formula; symmetry; case; functional; computed band gap [eV]; measured
ordered Sn0.5Ge0.5Se0.5Te0.5; #11; -; DFT-LDA; 0.4; -
ordered Mg0.4Cd0.4Zn0.2S; #1; ordering with P1 symmetry, 55% of pairs unlike; sX-LDA; 2.6; -
C19H14F6N2; #2; under an applied pressure of 1 GPa; MGGAC; 2.1; -
Fe3CoPdMn; #156; -; HSE; 0.0; -
ordered In0.25Al0.5Ga0.25Sb0.75As0.25; #6; -; HSE; 0.2; -
CaAgTeF; #129; -0.5% [001] uniaxial strain; SCAN; 1.7; -
La4Ti3O12; #148; under an applied pressure of 12 GPa; HSE; 4.6; La4Ti3O12 (R-3) at ambient pressure: band gap 3.9 eV (powder, diffuse reflectance)
ordered Nb0.8Ta0.2C; #87; with the lattice vectors of Hf4TaC5; r²SCAN; 0.0; -